Simulation summary

PBEsol predicts that In5As4Sb [I-4] has a volume of 29.2 Å³ per atom.
HSE06 gives Tl3ClBr2 [No. 71] a volume of 37.3 Å³ per atom.
PET-OMat-S (machine-learned potential) gives Ba2CuNi3P8 [No. 115] a volume of 18.2 Å³ per atom.
PBEsol gives Sr2CaAu [No. 62] a volume of 36.4 Å³ per atom.
HSE06 gives ordered Li3Ta0.5Nb0.5O4 [No. 6] a volume of 11.3 Å³ per atom.
PET-OMat-S (machine-learned potential) predicts that ThTlAuSe3 [No. 63] has a volume of 28.9 Å³ per atom.
r²SCAN gives CsNaGeF6 [No. 5] a volume of 18.8 Å³ per atom.
PBEsol predicts that PdNi4S8 [No. 216] has a volume of 16.2 Å³ per atom.
MACE-MPA-0+D3(BJ) (machine-learned potential) predicts that ordered LiAlSe0.5Te1.5 [No. 5] has a volume of 27.1 Å³ per atom.
PBEsol predicts that Sc3Pd2Al4 [No. 174] has a volume of 17.5 Å³ per atom.
SevenNet-l3i5 (machine-learned potential) gives MgZrPt2 [No. 63] a volume of 18.4 Å³ per atom.
r²SCAN predicts that ordered YTa0.5Nb0.5N2O [No. 6] has a volume of 13.0 Å³ per atom.
r²SCAN+SOC predicts that VMo4 [No. 12] has a volume of 15.1 Å³ per atom.
PBEsol gives Hg3ZrSe2Br6 [No. 14] a volume of 29.7 Å³ per atom. When it is measured, the volume is 29.88 Å³/atom (diffraction).
r²SCAN gives ordered Ag2HgSnSe0.5S3.5 [No. 1] a volume of 25.1 Å³ per atom.
PET-OMat-S (machine-learned potential) predicts that Nb2Ru2CN [No. 74] has a volume of 12.4 Å³ per atom.
r²SCAN gives TiVIn [No. 107] a volume of 17.6 Å³ per atom.
r²SCAN gives SrCa3AgPd3 [No. 25] a volume of 23.5 Å³ per atom.
rVV10 gives WSTe [No. 6] a volume of 22.6 Å³ per atom.
HSE06+D3 predicts that InSbS2Se [No. 11] has a volume of 27.1 Å³ per atom.
r²SCAN gives MnFe3Sn2F12 [No. 5] a volume of 14.3 Å³ per atom.
PBEsol gives Ti6In6PN2 [No. 12] a volume of 17.3 Å³ per atom.
PET-OMat-S (machine-learned potential) gives Ba4Co3NiGa8 [No. 8] a volume of 22.5 Å³ per atom.
PBEsol predicts that ordered Sc0.1Ga0.1Al0.8N [No. 8] (remark: doubtful: it relaxed to a cell whose proportions differ from the given one's by over 8%) has a volume of 10.9 Å³ per atom.